Crystal, Space group, System, Method, Remark, Result, measured
Mg2Mn, P4/nmm, -, r2SCAN, -, calculated density 2.92 g/cm3; energy of cohesion 2.18 eV/atom; Fermi-level density of states 0.385 per eV per atom, -
YRhWO₆, #14, -, r2SCAN, -, calculated min. direct gap 2.10 eV, -
Ti₄VN₄, #87, compare: mixture, RPBE, -, volume calculated with the RPBE functional 10.50 Å3/atom; energy of formation E_f at the RPBE level -1.357 eV/atom; RPBE max. site moment 0.08 μB, -
Ba₃MgMn₆Cu₂As₆Te₂, #44, -, HSE06, -, calculated electronic band gap 0.3 eV, -
MnV₁₁N₆, #8, -, r2SCAN, the magnetic order is undecided, net magnetic moment μ 0.1 Bohr magnetons per atom, -
HfPdAuAl, #131, treated as non-magnetic, r2SCAN, -, calculated electronic band gap 0.0 eV, -
CsFeO₂, #122, -, HSE06, -, net magnetic moment μ 0.0 Bohr magnetons per atom, -
SrV₂O₅, #66, -, r2SCAN+U, -, calculated density 3.60 g/cm3; ΔE vs. competing phases 81 meV per atom, -
ScVO₃, #148, -, r2SCAN, -, volume 11 Å3/atom, -
Sr₂RhSe₃F, #12, -, r2SCAN, -, calculated min. direct gap 0.73 eV, -
BaSrYTaO₆, #7, -, r2SCAN, -, bulk modulus 146 GPa, -
Ni2Pd13, P-1, (11-2) surface, r2SCAN, -, E_vac − EF 5.1 eV, -
CsNaPdTe₂, #36, -, r2SCAN+rVV10, -, volume 34 Å3/atom, -
Cs₃NaFe₁₂O₂₀, #202, -, "r2SCAN+U, by a search for non-collinear orders", -, total magnetization from a noncollinear calculation 0.00 μB per formula unit, -
Ba₂V₄As₃Te, #123, -, r2SCAN, -, calculated density 5.94 g/cm3; energy of cohesion 4.21 eV/atom; Fermi-level density of states 0.304 per eV per atom, -
Ni₂IrO₅, #2, -, HSE06, -, volume 10 Å3/atom, -
TlAgHg₂Te₄, #121, -, r2SCAN+rVV10, -, bulk modulus 42 GPa, -
TiCrMnC, #123, -, r2SCAN, -, calculated density 5.78 g/cm3; ΔE vs. competing phases 22 meV per atom; energy of cohesion 5.22 eV/atom; Fermi-level density of states 0.40 per eV per atom, -
Ac₂InWO₃N₃, #146, -, r2SCAN, -, volume 14 Å3/atom, -
VFe₄Co₃Be₁₆, #215, -, r2SCAN, -, G-modulus 152 GPa; Young's modulus 341 GPa, -
WMo6Re2C9, P-62m, -, HSE06, -, HSE06 bulk modulus 416 GPa; modulus of rigidity from HSE06 316 GPa; modulus of elasticity (HSE06) 757 GPa, -
Al₂MoO₆, #14, -, r2SCAN, -, calculated electronic band gap 3.0 eV, -
skutterudite BaFe₄Sb₁₂, -, -, r2SCAN, -, calculated density 7.64 g/cm3; ΔE vs. competing phases 49 meV per atom; energy of cohesion 3.13 eV/atom; Fermi-level density of states 0.33 per eV per atom, -
MnP-type VAs, -, treated as non-magnetic, r2SCAN, -, volume 15 Å3/atom, -
CsZr3F13, R-3m, -, HSE06, -, calculated electronic band gap 7.9 eV, -
Sr₃Pm₃TlSnN₂, #166, -, r2SCAN+rVV10, -, volume 26 Å3/atom, -
MnAuSi₂, #129, -, r2SCAN, -, calculated electronic band gap 0.0 eV, -
TiWC2, P63/mmc, -, r2SCAN, -, G-modulus 232.7 GPa; Young's modulus 566 GPa, -
Gd2IrO5, P4/ncc, -, r2SCAN, -, volume 13 Å3/atom, -
YMn2Al2, I4/mmm, -, r2SCAN, -, heat of formation -0.3 eV/atom, -
LiFeP2O7, C2, -, r2SCAN+U, -, largest local moment 3.75 μB; saturation magnetization 0.00 T; energy change from FM to the most stable non-FM ordering -124 meV per magnetic atom, "LiFeP2O7 (P21): ordered moment 4.6 μB (for Fe, at 1.5 K)"
As₂O₃F₄, #15, -, r2SCAN, -, volume 12 Å3/atom, -